{"compound": "Fe2 Mn1 Ni2 Pd1", "system": "(110) thin film, about 7 Å thick, with platinum in place of the outermost manganese", "method": "HSE06", "density of states within about 0.2 eV of the Fermi level [states/eV per atom]": 0.235, "spin polarisation near the Fermi level [%]": -13.13, "largest spin moment on one atom [μB]": 4.139}
{"compound": "MnCr2TeO8", "space_group": "Cmmm", "system": "neutral Te-on-Cr antisite, 24-atom cell, from the pure elements", "method": "r2SCAN", "remark": "not the ground state; doubtful: it includes the strain energy of another functional's geometry", "formation energy [eV]": 5.62}
{"compound": "monazite-type BiPO4", "space_group": "P21/c", "system": "Ge substituting for P, 1 in 4", "method": "LDA", "remark": "doubtful: the moment doesn't fit the electron count, so bands are partly filled on this k-mesh", "computed widest gap near the Fermi level [eV]": 3.350, "computed gap between filled and empty levels [eV]": 0.000, "lab value": "undoped BiPO4 (P21/c): band gap 4.49 eV (powder, diffuse reflectance)"}
{"compound": "Be2Cd2Zn3S7", "space_group": "Cm", "system": "neutral Be vacancy (site 1 of 2), 42-atom cell", "method": "r2SCAN+D3(BJ)", "remark": "doubtful: the moment doesn't fit the electron count, so bands are partly filled on this k-mesh", "net spin moment of the cell [μB]": 1.333, "largest spin moment on one atom [μB]": 0.244}
{"compound": "Ca1 Co1 Ge2 Ni1", "space_group": "I-4m2", "system": "Fe replacing Co (Fe_Co), 1-in-5 replacement", "method": "r2SCAN", "density of states within about 0.4 eV of the Fermi level [states/eV per atom]": 0.521, "spin polarisation near the Fermi level [%]": -2.42, "net spin moment of the cell [μB]": 7.176, "largest spin moment on one atom [μB]": 2.634}
{"compound": "ordered InTe0.5Se0.5", "system": "neutral vacancy on the In sublattice (V_In) (next to 1 In and 3 Te) in a sheet, 36-atom supercell, elemental reference states", "method": "TM", "remark": "doubtful: it includes the strain energy of another functional's geometry", "formation energy [eV]": 2.08}
{"compound": "Rb3HCl2", "space_group": "P-3m1", "system": "(10-10) surface, 11.7 Å film", "method": "HSE12", "computed band gap [eV]": 3.56}
{"compound": "La2 Mn1 Pd3 Sb4", "space_group": "C222", "method": "PBEsol", "remark": "not the ground state", "density of states within about 0.4 eV of the Fermi level [states/eV per atom]": 0.560, "spin polarisation near the Fermi level [%]": -29.22, "largest spin moment on one atom [μB]": 3.532}
{"compound": "Ca1 Ge1 Ta1", "space_group": "P4/nmm", "system": "(101) facet, 10.8 Å thin film", "method": "HSE06", "density of states within about 0.2 eV of the Fermi level [states/eV per atom]": 0.369}
{"compound": "Al1 Cl1 O1", "system": "neutral vacancy on the Cl sublattice (V_Cl) in a sheet, 24-atom supercell, elemental reference states", "method": "MACE-MPA-0+D3(BJ) (machine-learned potential)", "formation energy [eV]": 3.58}
{"compound": "Hg1 Se1", "space_group": "Pmn2_1", "system": "(100) facet, 9.8 Å thin film", "method": "mTASK", "electron affinity [eV]": 4.54}
{"compound": "Ag3 Ga8 Y3", "space_group": "C2/m", "method": "r2SCAN", "lattice constant a [Å]": 13.61, "lattice constant b [Å]": 9.503, "lattice constant c [Å]": 4.282}